Formula & Symmetry & System & Functional & Computed smallest valence-to-conduction band gap at the same k-point [eV] & measured \\
\hline
Li$_{2}$AlIrO$_{4}$ & P2/m, No. 10 & -1% (100) biaxial strain & PBEsol & 1.747 & - \\
Mg2Cd3Se5 & R3m & - & B1WC & 1.975 & - \\
Mg$_{2}$Zn$_{3}$S$_{3}$Te$_{2}$ & R3m, No. 160 & with the lattice vectors of Cd$_{2}$Zn$_{3}$S$_{3}$Te$_{2}$ & PBEsol+D3(BJ) & 0.359 & - \\
B3P2Sb & P-4m2 & - & PBE0+SOC & 1.410 & - \\
Ag$_{2}$ZnGeSe$_{4}$ & I$\bar{4}$2m, No. 121 & - & evGW@r²SCAN & 0.804 & - \\
Sc$_{2}$InN$_{3}$ & Immm, No. 71 & +1% axial strain in the [100] direction & r²SCAN & 2.065 & - \\
KNaSn$_{2}$Cl$_{6}$ & R3, No. 146 & - & B3PW91 & 4.586 & - \\
barium tin oxide & C2/m, No. 12 & - & MVS & 3.276 & BaSnO3 (cubic perovskite, Pm-3m): smallest direct gap 3.5 eV (approximate) \\
barium calcium tungstate & I4/m, No. 87 & - & RS-DDH & 4.839 & band gap 3.6 eV (powder, diffuse reflectance) \\
HfTi$_{2}$GeO$_{8}$ & Imm2, No. 44 & - & HSE06 & 3.220 & - \\
Rb$_{4}$ZnSb$_{2}$ & R$\bar{3}$m, No. 166 & with the lattice vectors of K$_{4}$ZnSb$_{2}$ & DD-RSH-CAM & 2.136 & - \\
Al₄GaInN₃P₃ & Cm & - & LDA & 0.342 & - \\